Calculated properties

## rhombohedral YBi3Te6 in #160
strained cells' levels (r2SCAN, without spin-orbit coupling) results
electrons' deformation potential: 3.3 eV

## tetragonal Ti5Re4Al in #123
DFT (r2SCAN) results
energy of formation: -0.48 eV/atom

## monoclinic Te2O5 in #4
DD-r2SCANH with spin-orbit coupling results
calculated band gap: 4.14 eV

## tetragonal MgZn3Se4 in #121
G0W0 from r2SCAN results
calculated band gap by G0W0 to which the spectrum is moved: 3.20 eV
calculated band gap by G0W0: 3.20 eV

## melilite-type Sr2MnSi2O7
r2SCAN+U results
volume: 14.2 Å³/atom
measured: volume 14.21 Å³/atom (293 K, diffraction)

## trigonal BaCu2SnS4 in #152, temperature: 300
hybrid DFT (HSE06) results
lattice thermal conductivity in its best direction at 300 K by the Boltzmann equation in HSE06: 1.55 W/(m K)
mean lattice thermal conductivity with one isotope of each element at 300 K by the Boltzmann equation in HSE06: 1.53 W/(m K)
share of the heat-carrying phonons' scattering that is by four-phonon collisions at 300 K by the Boltzmann equation in HSE06: 9.3 %
free path beyond which half of the heat is carried at 300 K by the Boltzmann equation in HSE06: 51.4 nm
lattice thermal conductivity along a at 300 K by the Boltzmann equation in HSE06: 1.55 W/(m K)
lattice thermal conductivity along b at 300 K by the Boltzmann equation in HSE06: 1.55 W/(m K)

## orthorhombic Mg3V2O8 in #64
r2SCAN+U+rVV10 results
net moment: 0.00 μB/atom

## hexagonal Tb2NiSi3 in #191
DFT (r2SCAN) results
remark: 4f moments left out
net moment: 0.00 μB/atom